First-principles data

Calculations on Li2HgGeS2Se2 in Fmm2 (-1% biaxial strain in the (001) plane) with WC yield a calculated smallest direct gap of 1.252 eV.
Calculations on Ag2CdSiO4 in I-4, #82 with MACE-MPA-0 (machine-learned potential) yield a bulk modulus of 90 GPa.
With HSE06+D3, we obtain for CdSbO2F in P21/m (+1% uniaxial strain along [010]) a lattice constant a of 5.366 Å, a lattice constant b of 3.970 Å, a lattice constant c of 7.414 Å, a density of 6.055 g/cm³, a mean distance to the nearest neighbour of 2.054 Å and a shortest distance from O to its first shell of neighbours of 1.959 Å.
Calculations on MoTiSn2Se8 in C2/m with PET-OMat-S (machine-learned potential) yield a lowest optical phonon at the zone centre (negative if imaginary) of -85.57 cm⁻¹.
Calculations on tungsten diarsenide (WAs2) in I4/mcm, #140 with SCAN yield a volume of 16.4 Å³ per atom.
With SCAN, we obtain for Cu2CdSnO4 in Imm2, #44 (remark: not the ground state) a net moment of 0.25 μB per atom.
Calculations on Li2ZnSiS2Te2 in C2, #5 with r2SCAN yield a density of 3.789 g/cm³, a mean distance to the nearest neighbour of 2.339 Å, a lattice constant a of 13.06 Å, a lattice constant b of 5.689 Å, a lattice constant c of 5.466 Å and a β of the conventional cell of 113.0 °.
Calculations on Al2CuInO5 in P3m1, #156 (in the Sc2CuInO5 lattice) with rev-vdW-DF2 yield a net moment of 0.01 μB per atom.
With PBEsol, we obtain for Tl2TeO2F4 in I4/m a lowest optical phonon at the zone centre (negative if imaginary) of 43.73 cm⁻¹.
Calculations on PuTl3 in Pm-3m, #221 (ε_biax = +4.5% in the (111) plane) with r2SCAN yield a volume of 28.7 Å³ per atom.
With PBEsol+D3, we obtain for 3R-CaSi2 in R-3m a density of states within about 0.2 eV of the Fermi level of 0.290 states/eV per atom and a mean Fermi velocity of 4.041 10⁵ m/s.
Calculations on Sn3Ge12Si in R3m with r2SCAN yield a calculated band gap of 0.00 eV.
Calculations on lanthanum scandate (LaScO3) in R-3c, #167 with PBEsol yield a lowest optical phonon at the zone centre (negative if imaginary) of -65.04 cm⁻¹, a mean electronic relative permittivity of 5.122, a long-wavelength refractive index (mean over directions) of 2.263 and a birefringence (extraordinary less ordinary index) of -0.108. When LaScO3 (Pnma) is measured, the refractive index is 2.15 (film, ellipsometry at 400 nm).
With r2SCAN, we obtain for CrPt9Ag2 in P4/mmm (remark: doubtful) a bulk modulus of 225 GPa.
With LDA, we obtain for Li2CdSn in F-43m, #216 a lowest optical phonon at the zone centre (negative if imaginary) of 134.8 cm⁻¹.
Calculations on Na4Si3Ge in Pmm2 (-1% biaxial strain in the (010) plane) with r2SCAN yield a longest distance from Na to its first shell of neighbours of 3.784 Å and a strain normal to the (010) plane of 0.653 %.